When rhombohedral BiI3 (space group R-3) is calculated with PBE+D3(BJ), the volume is 42.2 Å³/atom. Experiment gives it a volume of 42.23 Å³/atom (diffraction).
We ran DFT (r2SCAN) on PbSiGe2 (space group P3m1) (remark: doubtful: it includes the strain energy of another functional's geometry) and found that its formation energy is 0.25 eV/atom.
When hcp Al (space group P63/mmc) ((0001) biaxial strain, ε = -0.8%) is calculated with SevenNet-l3i5 (machine-learned potential), the volume is 16.4 Å³/atom. Measurements on unstrained Al (Fm-3m) find a volume of 16.60 Å³/atom (diffraction).
When ScYAl4N6 (space group Cm) is calculated with PBE0, the calculated smallest direct gap is 4.769 eV.